DFT results

compound; symmetry; system; theory; calculated VBM–CBM gap [eV]; observed
WSSe; R3m, #160; -; r2SCAN+D3(BJ); 1.08; WSSe (R3m): optical gap = 1.84 eV (film, 1 layer, photoluminescence band centre)
ice VIII (dihydrogen monoxide); I41/amd, #141; (001) biaxial strain, ε = +1%; HSE06@PBE; 7.22; unstrained H2O (ice, P63/mmc): optical gap = 7.4 eV (ultraviolet absorption edge)
ordered Hf0.5Zr0.5O2; Cmmm, #65; +3% strain along the [001] axis, no transverse cell relaxation; GW (G0W0 from PBEsol); 5.13; -
HgZn2SeTe2; P3m1; -; r2SCANh; 0.99; -
SnAuCu; I4/mmm, #139; -; GGA-PBE; 0.00; -
Ge2SnSe2Te; Imm2; -; GGA-PBE; 0.00; -
Pb2ZrTiO6 (lead zirconate titanate 50/50); P4/mmm, #123; -; rSCAN; 2.67; -
SiGe; P3m1; at 3 GPa; GGA-PBEsol; 0.30; Si0.5Ge0.5 (alloy, amorphous): optical gap = 1.43 eV (film, hydrogenated a-Si,Ge:H, about 50 at.% Ge, magnetron sputtered, Tauc plot)